DFT results

Crystal & Space group & Case & Functional & Cell volume per atom [Å3/atom] & experimental value \\
\hline
face-centered cubic rhodium metal & - & - & DFT-PBE & 14.1 & volume = 13.75 Å³/atom (diffraction) \\
tetragonal ordered In$_{0.5}$Al$_{0.5}$Sb & P$\bar{4}$m2, no. 115 & ε$_{biax}$ = -0.75% in the (001) plane & PET-OMAD-S (machine-learned potential) & 31.5 & - \\
cubic aluminum arsenide & - & - & PBE+D3(BJ) & 22.8 & volume = 22.67 Å³/atom (diffraction) \\
hexagonal W-Al compound WAl$_{5}$ & P6$_{3}$22, no. 182 & - & WC & 15.2 & - \\
cubic gallium antimonide & - & P = 2 GPa & CHGNet 0.3.0+D3(BJ) (machine-learned potential) & 27.1 & - \\
TiAl3-type Ga$_{3}$Nb & - & - & DFT-PBEsol & 15.4 & volume = 15.69 Å³/atom (diffraction) \\
MgPbSnSe3 & P3m1 & - & PET-OMAD-S (machine-learned potential) & 25.0 & - \\
Si2CSn & Fmm2 & - & LAK & 19.1 & - \\
hexagonal tantalum molybdenum nitride TaMo$_{2}$N$_{3}$ & P$\bar{6}$2m, no. 189 & - & AM05 & 10.1 & - \\
antifluorite potassium sulphide & - & - & PET-OMAD-S (machine-learned potential) & 32.9 & volume = 33.65 Å³/atom (diffraction) \\
tetragonal barium copper selenide BaCu$_{2}$Se$_{2}$ & I4/mmm, no. 139 & ε$_{biax}$ = -0.5% in the (001) plane & DFT-PBE & 21.9 & unstrained BaCu2Se2 (I4/mmm): volume = 21.52 Å³/atom (diffraction) \\
InB3P4 & P-4m2 & - & PET-OMat-S (machine-learned potential) & 14.6 & - \\
antifluorite sodium sulphide & Fm$\bar{3}$m, no. 225 & ε$_{biax}$ = -1.5% in the (110) plane & PW91 & 23.0 & unstrained Na2S (Fm-3m): volume = 23.39 Å³/atom (diffraction) \\
ZnO & F-43m & -0.75% biaxial strain in the (001) plane & Tersoff (force field) & 11.7 & unstrained ZnO (P63mc): volume = 11.90 Å³/atom (293 K, diffraction) \\
beta-WB & Cmcm & - & DFT-r2SCAN & 10.3 & WB (I41/amd): volume = 10.27 Å³/atom (diffraction) \\
D022 titanium trialuminide & I4/mmm, no. 139 & -1% [110] uniaxial strain & DFT-PBE & 15.8 & - \\
rhombohedral potassium scandium oxide KScO$_{2}$ & R$\bar{3}$m, no. 166 & - & PET-OMAD-S (machine-learned potential) & 13.4 & - \\
tetragonal indium aluminum arsenide InAl$_{2}$As$_{3}$ & I$\bar{4}$m2, no. 119 & - & PBE+D3(BJ) & 24.5 & - \\
cubic Li-Ru-Al compound LiRuAl$_{2}$ & Fm$\bar{3}$m, no. 225 & - & DFT (LDA) & 13.0 & - \\
Zn2SSe & P3m1 & -0.8% biaxial strain in the (0001) plane & DFT-PBEsol & 20.5 & - \\
zinc-blende ZnSe & F$\bar{4}$3m, no. 216 & - & optB88-vdW & 24.1 & volume = 22.76 Å³/atom (diffraction) \\
β-zirconium nitride chloride & - & P = 1.5 GPa & optB88-vdW & 16.9 & ZrNCl (R-3m) at ambient pressure: volume = 17.29 Å³/atom (diffraction) \\
body-centered cubic molybdenum & - & +1% [111] uniaxial strain & revPBE & 16.0 & unstrained Mo (Im-3m): volume = 15.58 Å³/atom (diffraction) \\
trigonal Pt-Ag compound PtAg$_{2}$ & P$\bar{3}$m1, no. 164 & - & MACE-MPA-0 (machine-learned potential) & 16.8 & - \\